Computed values

Task: estimate the PET-MAD-S 1.6 (machine-learned potential) result for ordered SrScIn0.25Ga0.75 (I4mm).
Answer: E_f -0.50 eV per atom

Q: What does r2SCAN meta-GGA give for RuSi (Immm)?
A: The E_f is -0.62 eV per atom.
In the lab, RuSi (phase not stated) shows a formation enthalpy of -67 kJ/mol (298 K).

Task: estimate the r²SCAN+D3(BJ) result for Ti2SnS3Se3 (P3m1).
Answer: E_f -1.11 eV per atom

Q: What does r²SCAN+D4 give for Ba2ZnIn (Fm-3m)?
A: The E_f is -0.33 eV per atom.

Task: estimate the DFT (PBEsol) result for BaZnOTe (P63mc).
Answer: E_f -1.68 eV per atom

Task: estimate the TM result for IrGe (P213) (remark: doubtful: the cell isn't fully relaxed).
Answer: E_f -0.27 eV per atom
Measurements on IrGe (Pnma) find a formation enthalpy of -66.2 kJ/mol (by direct synthesis calorimetry).

Task: estimate the r2SCAN meta-GGA result for Y5ScC4 (C2/m).
Answer: E_f -0.49 eV per atom

Task: estimate the DFT (PBEsol) result for InAl4P3As2 (Imm2).
Answer: E_f -0.45 eV per atom

Task: estimate the r2SCAN meta-GGA result for MgGeZn2S4 (Pmm2).
Answer: E_f -0.81 eV per atom

Task: estimate the r2SCAN meta-GGA result for GaAl3PN3 (Pm).
Answer: E_f -1.03 eV per atom

Task: estimate the PET-MAD-S 1.6 (machine-learned potential) result for CaCdMgSi2 (I-4m2).
Answer: E_f -0.30 eV per atom

Task: estimate the DFT (PBEsol) result for GePb10C (P3m1).
Answer: E_f 0.63 eV per atom

Task: estimate the HSE06 hybrid DFT result for HfVN2 (Pmmn) (remark: not the ground state; doubtful).
Answer: E_f -1.36 eV per atom

Task: estimate the DFT-LDA result for Nb2W2CN3 (P3m1) (remark: doubtful: it includes the strain energy of another functional's geometry).
Answer: E_f -0.93 eV per atom

Task: estimate the SOGGA result for RbCd4P2Bi (R-3m).
Answer: E_f -0.09 eV per atom

Q: What does TPSS give for InBiTe2 (R-3m)?
A: The E_f is -0.25 eV per atom.